DFT results

When GaSb (space group Cmcm) is calculated with PBEsol, the volume is 22.6 Å³/atom.
We ran PBE on Sn2Ge3Si3 (space group Cm) (+1% uniaxial strain along [100]) and found that its volume is 25.5 Å³/atom.
When GaInAsSb (space group P3m1) is calculated with SevenNet-0 (machine-learned potential), the volume is 29.8 Å³/atom.
We ran PW91 on Al2YInN4 (space group P-42m) and found that its volume is 13.6 Å³/atom.
We ran PBE on VZr2HfO8 (space group Pmm2) and found that its volume is 11.0 Å³/atom.
When wurtzite GaN (space group P63mc) (-3% biaxial strain in the (11-20) plane) is calculated with PBE+D3(BJ), the volume is 11.1 Å³/atom. Experimentally, unstrained GaN (P63mc) has a volume of 11.52 Å³/atom (diffraction).
When ordered CuTe0.5Se0.5 (space group P-6m2) (-3% biaxial strain in the (0001) plane) is calculated with MACE-MPA-0 (machine-learned potential) (remark: doubtful: it relaxed to a cell whose proportions differ from the given one's by over 8%), the volume is 18.8 Å³/atom.
We ran MACE-MPA-0 (machine-learned potential) on Cr2BiYO6 (space group R3) (+1.2% biaxial strain in the (0001) plane) and found that its volume is 13.0 Å³/atom.
We ran SevenNet-l3i5 (machine-learned potential) on V2La2O9 (space group C2/m) (at 10 GPa) and found that its volume is 12.6 Å³/atom.
We ran revPBE+D3(BJ) on Ba2SbI (space group P4/mmm) (+2.4% biaxial strain in the (001) plane) and found that its volume is 45.7 Å³/atom.
We ran PET-MAD-S 1.6+D3(BJ) (machine-learned potential) on CdI2-type HfS2 and found that its volume is 22.4 Å³/atom.
When TiO2 (space group P6222) is calculated with PBEsol, the volume is 19.7 Å³/atom. As measured, TiO2 (P42/mnm) has a volume of 10.39 Å³/atom (300 K, diffraction).
When C54 TiSi2 (-2.4% biaxial strain in the (001) plane) is calculated with PBE, the volume is 13.6 Å³/atom. Experimentally, unstrained TiSi2 (Fddd) has a volume of 14.14 Å³/atom (diffraction).
When AgO4I (space group I-42m) (+1% biaxial strain in the (001) plane) is calculated with vdW-DF-C09, the volume is 15.5 Å³/atom. Experiment gives unstrained AgO4I (I41/a) a volume of 14.51 Å³/atom (diffraction).
We ran WC on ordered Ge0.5Si0.5O2 (space group I-4) (-2% biaxial strain in the (001) plane) and found that its volume is 14.3 Å³/atom.
When ordered GaP0.25As0.375Sb0.375 (space group P3m1) is calculated with MACE-MPA-0 (machine-learned potential), the volume is 25.3 Å³/atom.
We ran rev-vdW-DF2 on TaWSe2Te2 (space group P-6m2) (at 4 GPa) and found that its volume is 21.9 Å³/atom.
We ran r2SCAN+D3(BJ) on NbW3S4Te4 (space group Pm) and found that its volume is 22.5 Å³/atom.
When ZrAl3-type Pd3Mn is calculated with PBE, the volume is 15.1 Å³/atom. In experiments on it, the volume is 14.83 Å³/atom (diffraction).
We ran PBE on LaRhGe3 (space group I4mm) and found that its volume is 20.6 Å³/atom.
When ordered Cd0.75Hg0.25S0.75Se0.25 (space group Pm) (-1.5% uniaxial strain along [001]) is calculated with PBEsol, the volume is 25.7 Å³/atom.
We ran PBE+D3(BJ) on HfSSe (space group P63mc) and found that its volume is 22.7 Å³/atom.
We ran CHGNet 0.3.0 (machine-learned potential) on NbMnO4 (space group Cmmm) (at 15 GPa) (remark: doubtful: it relaxed to a cell whose proportions differ from the given one's by over 8%) and found that its volume is 10.7 Å³/atom.
When MnS (space group P63/mmc) is calculated with PBEsol (remark: not the ground state), the volume is 12.4 Å³/atom. In the lab, MnS (F-43m) shows a volume of 21.95 Å³/atom (diffraction).
We ran PBE+D3 on Ag4CTe6O (space group P-62m) and found that its volume is 24.6 Å³/atom.
When BPO4 (space group P1) (-1% biaxial strain in the (001) plane) is calculated with PET-MAD-S 1.6 (machine-learned potential), the volume is 9.8 Å³/atom. In the lab, unstrained BPO4 (P3121) shows a volume of 9.48 Å³/atom (diffraction).
We ran PET-OMAD-S (machine-learned potential) on GaSc3Si (space group Pm-3m) and found that its volume is 23.7 Å³/atom.
We ran r2SCAN on FeRuSc2O6 (space group C2/m) and found that its volume is 11.9 Å³/atom.
When Cd2SeTe (space group P-6m2) (at 6 GPa) is calculated with PET-MAD-S 1.6 (machine-learned potential), the volume is 23.7 Å³/atom.
When Ni2AlCo (space group R3m) is calculated with PET-OMat-S (machine-learned potential), the volume is 11.5 Å³/atom.
When VInTe4 (space group P-6m2) (spins ferromagnetic) is calculated with PBE+D3(BJ), the volume is 26.9 Å³/atom.
When ScGa2BN4 (space group P3m1) is calculated with r2SCAN+rVV10, the volume is 9.9 Å³/atom.